Calculated properties

compound, symmetry, case, method, thermodynamic driving force for aqueous decomposition at pH 7 and a potential of 0 V [eV/atom], proportion of atoms other than O and H forming aqueous or gaseous species at 0 V and pH 7 [%], "PBR based on oxygen-containing solid products (pH 7, 0 V)"
Ti2WB6, R-3m, pH: 7, "a Pourbaix diagram (r²SCAN, with tabulated energies of ions and oxides)", 2.23, 78, 0.8
LaIr4B4, P42/n, pH: 7, "a Pourbaix diagram (r²SCAN, with tabulated energies of ions and oxides)", 1.40, 56, 0.0
MgPtAu, Cmmm, pH: 7, "a Pourbaix diagram (r²SCAN, with tabulated energies of ions and oxides)", 0.80, 33, 0.0
BPSe2S2, P-4, pH: 7, "a Pourbaix diagram (r²SCAN+rVV10, with tabulated energies of ions and oxides)", 0.99, 100, 0.0